At the DFT (PBEsol) level, D022-TiGa3 shows an average volume per atom of 15.2 Å3/atom. In the lab, it shows a volume of 15.75 Å³/atom (diffraction).
At the hybrid DFT (HSE06) level, LaCu2Ga (R-3m) shows a heat of formation of -0.38 eV/atom.
According to DFT (PBEsol), Mg2ZnSSeTe (C2) has a vt (polycrystal) of 2.157 km s⁻¹ and a θD from the mean sound velocity of 244.8 K.
According to hybrid DFT (HSE06), NaCuInGaTe4 (I-4) has an electron effective mass m* of 0.13 m_e.